DFT results

Cr₃Pt₁₂Al (P4/mmm) | PBEsol | volume 14 Å³/atom
NaAg₃HfTe₄ (P4̄3m) | AM05 | bulk modulus 30 GPa
Mg₄ZnS₅ (R3m), uniaxial strain ε = -1.5% along [112̄0] | GW (G0W0@r²SCAN) | theoretical band gap 4.4 eV
TiSnS₂Se₂ (C2/m), +1.6% biaxial strain parallel to (100) | LDA | theoretical band gap 0.0 eV
2H-WS₂ (P6₃/mmc), [112̄0], [11̄00] shear strain component = +1.2% | PET-OMat-S+D3(BJ) (machine-learned potential) | energy relative to the unstrained cell 0.761 meV/atom | shear stress 1.131 GPa
Ta₂MoOs (Fm3̄m), +3% biaxial strain parallel to (111) | BEEF-vdW | density of states within about 0.2 eV of the Fermi level 0.262 states/eV per atom | mean Fermi velocity 4.646 10⁵ m/s | energy relative to the unstrained cell 38.43 meV/atom | mean in-plane stress, positive in tension 12.17 GPa
Re₃Ir (Pm3̄m), +2% biaxial strain parallel to (001) | r2SCAN | density 21.04 g/cm³ | mean distance to the nearest neighbour 2.739 Å | shortest distance from Re to its first shell of neighbours 2.739 Å | longest distance from Re to its first shell of neighbours 2.794 Å | strain normal to the (001) plane -2.065 %
Mn₄Ni₅ (I4/mmm) | HSE03 (remark: not the ground state; doubtful) | density of states within about 0.2 eV of the Fermi level 0.592 states/eV per atom
Ba₂AgNiSb₂ (P6̄m2) | MACE-MPA-0 (machine-learned potential) | lowest optical phonon at the zone centre (negative if imaginary) 55.36 cm⁻¹
CrPd3 (I4/mmm), at 2.5 GPa | TM | volume 14 Å³/atom
Ga₂Al₈P₄Sb₅As (C2), +2% biaxial strain parallel to (001) | r2SCAN | mean electron mass 0.21 m_e
CoPdAu2Sn4 (C2/m), -1.6% biaxial strain in the (100) plane | PBEsol+DMFT | largest lasting moment of a d shell in the paramagnet 0.288 μB | largest instantaneous moment of a d shell 1.375 μB | mass enhancement of the quasiparticles 1.234
Cu₂CdSnS₂Se₂ (C2) | HSE06 | energy relative to the Fmm2 order 0.966 meV/atom
MgPb₃TeS₂Se (P1), pressure: 0.5 GPa | vdW-DF-cx | mean electron mass 0.27 m_e
LaFeCN (P4/nmm), pressure: 5 GPa | MS2 | theoretical band gap 0.0 eV
C8H2Cl4O4 (C2/m), at 4.5 GPa | HSE06+D3 | theoretical band gap 4.3 eV
Na₂CN₂ (C2/m), -1% biaxial strain parallel to (001) | r2SCAN | mean electron mass 0.67 m_e
V2AuAl (I4/mmm) | r2SCAN | bulk modulus 183 GPa
MgSn₃N (Pm3̄m) | TPSS | energy of formation 0.3 eV/atom
Cd2SSe (R-3m), +4.5% shear strain between [1-100] and [11-20] | HSE12s | theoretical band gap 0.6 eV
Ba2ZnS3 (Pnma) | GW (G0W0@r²SCAN) | theoretical band gap 3.3 eV; vs experiment: band gap = 3.18 eV (powder, optical absorption spectrum)
monoclinic AlNbO₄, uniaxially strained by +1.6% along [010], zero transverse strain | r²SCAN+rVV10 | theoretical band gap 3.9 eV
NiAu₅Ag₂ (I4/mmm) | SevenNet-0 (machine-learned potential) | volume 17 Å³/atom
ZrIrGa₅ (P4/mmm) | PBEsol+SOC | theoretical band gap 0.0 eV
Pb₂ZnO₂Cl₂ (C2/m) | HLE17 | mean electron mass 0.54 m_e
In₂O₃ (C2/m), lattice fixed to that of Gd₂O₃ | r2SCAN | theoretical smallest direct gap 0.523 eV; vs experiment: unstrained In2O3 (Ia-3): band gap = 2.7 eV
Sc3Ni4Zn2 (C2/m) | PBEsol | lowest optical phonon at the zone centre (negative if imaginary) 70.70 cm⁻¹
Mg₃P₂O₈ (Cmce), -1% biaxial strain parallel to (001) | PBEsol | mean electron mass 0.44 m_e
FrK₂AgAu₂As₂ (C2/m) | PET-MAD-S 1.6+D3(BJ) (machine-learned potential) | energy of formation -0.5 eV/atom
K₂CdSiTe₄ (I4̄2m) | LDA (remark: doubtful: it includes the strain energy of another functional's geometry) | energy of formation -0.6 eV/atom
AlB2-type ZrB₂ (P6/mmm), uniaxial strain ε = +2% along [0001] | PBEsol | density of states within about 0.2 eV of the Fermi level 0.103 states/eV per atom | energy relative to the unstrained cell 4.879 meV/atom | uniaxial stress, positive in tension 7.774 GPa
CsRbMgI₄ (Cmcm) | HSE06 | energy relative to the I4mm order 0.364 meV/atom